compound; symmetry; system; measured; theory; result
LaMg₂Ni₉; R3̄m, no. 166; -; -; DFT (PBEsol); enthalpy of formation -0.23 eV per atom
Co(BF₄)F₃; Cmm2, no. 35; -; -; r2SCAN+U; enthalpy of formation -2.22 eV per atom
RbCuHfSe₃; Cmcm, no. 63; -; -; DFT (PBE); enthalpy of formation -1.11 eV per atom
K2PdTe2; Immm; -; -; hybrid DFT (HSE06); computed smallest direct band-gap energy Eg,dir 1.91 eV
Sr₂CuO₂F₂; I4/mmm, no. 139; -; -; r2SCAN+rVV10; "volumetric mass density 5.18 g/cm3; ΔE vs. competing phases 18 meV atom⁻¹; cohesive energy per atom 5.17 eV per atom"
BiMgO₂Cl; P2₁/m, no. 11; (001) surface; -; r2SCAN+rVV10; ionization potential 7.32 eV
BaSeS; Cc, no. 9; start: r²SCAN; -; GW (G₀W₀@r2SCAN); computed Eg 2.84 eV
lithium chromium oxide; P3m1, no. 156; -; LiCrO2 (R-3m): ordered moment = 2.68 μB (for Cr, neutron diffraction); r2SCAN+U; "largest local moment 2.39 μB; net magnetization 0.00 T; FM stabilisation energy against the most favourable competing order -23 meV per magnetic atom"
RbLiWO₄; Cc, no. 9; -; -; DFT (r2SCAN); atomic volume 18.1 Å^3/atom
MgGa2O4; R3m; -; -; DFT (r2SCAN); atomic volume 10.2 Å^3/atom
Li3Cu2Ga5Se10; C222; -; -; r2SCAN+rVV10; relative mass taken up as O₂ in the first step 5.0 %
Pd3Te4; R-3m; -; -; vdW-DF-cx; "volumetric mass density 8.58 g/cm3; electronic density of states at the Fermi level N(EF) 0.40 per eV per atom"
K₆Mn₂Mo₅O₂₀; P1, no. 1; -; -; r2SCAN+U; "volumetric mass density 3.25 g/cm3; ΔE vs. competing phases 45 meV atom⁻¹"
MnF2; Fd-3m; -; MnF2 (P42/mnm): volume = 13.11 Å³/atom (diffraction); DFT (r2SCAN); atomic volume 31.7 Å^3/atom
RbHgCl3; Pm-3m; -; -; r2SCAN+rVV10; "volumetric mass density 4.51 g/cm3; ΔE vs. competing phases 44 meV atom⁻¹; cohesive energy per atom 2.53 eV per atom"
KLiMgTe₂; I4̄m2, no. 119; -; -; HSEsol; net magnetization 0.00 Bohr magnetons per atom